1. Ag2AuIn (space group P4/mmm, no. 123): MACE-MPA-0 (machine-learned potential) single-crystal elastic constant C44 20.98 GPa, polycrystalline Poisson's ratio ν (Hill average) 0.396
2. CeAg2Ga (space group Fm-3m, no. 225): GGA-PBEsol bulk modulus K 89 GPa
3. Cs2CdGeCl6 (space group Fm-3m, no. 225): HSE theoretical smallest direct gap 3.538 eV
4. ordered Sc0.5In0.125Al0.375N (space group R3m, no. 160): DD-r²SCANH theoretical bandgap energy 1.56 eV
5. Ta2MoAlN2 (space group P4/nmm, no. 129): HSE heat of formation -0.71 eV/atom
6. BaTi2N3 (space group Immm, no. 71): MACE-MPA-0 (machine-learned potential) G_Hill 64.95 GPa, VRH Young's modulus 169.8 GPa, polycrystalline Poisson's ratio ν (Hill average) 0.307, longitudinal sound velocity v_l (polycrystalline) 6.496 km/s, aggregate shear-wave velocity V_S 3.427 km/s, Θ_D (elastic) 475.9 K
7. B4P2AsSb (space group Amm2): HSE theoretical bandgap energy 1.29 eV
8. Pb2CaS3 (space group P-3m1, no. 164): WC orientationally averaged effective hole mass (harmonic average) 0.254 mₑ
9. CaZnAsI (space group R-3m): HSE06+D3 theoretical bandgap energy 1.55 eV
10. RbAuF6 (space group R-3, no. 148): GGA-PBEsol theoretical bandgap energy 2.38 eV
11. Cu2Ga2STe3 (space group C2), +2% biaxial strain in the (001) plane: N12 volume 25.1 Å3/atom
12. wurtzite CdSe (space group P63mc, no. 186): PET-OMAD-S (machine-learned potential) average κ_L at room temperature 7.927 W m⁻¹ K⁻¹, κ_L perpendicular to c at room temperature 7.546 W m⁻¹ K⁻¹, κ_L along the c axis at room temperature 8.691 W m⁻¹ K⁻¹, orientation-averaged phonon thermal conductivity at room temperature for isotopically pure material 8.139 W m⁻¹ K⁻¹ [observed: thermal conductivity 7.2 W/(m K) (polycrystal, 295 K, less the electrons' part, laser flash), thermal conductivity 6.2 W/(m K) (hexagonal, point group 6mm, single crystal, in the basal plane, 293 K), thermal conductivity 6.9 W/(m K) (hexagonal, point group 6mm, single crystal, along c, 293 K)]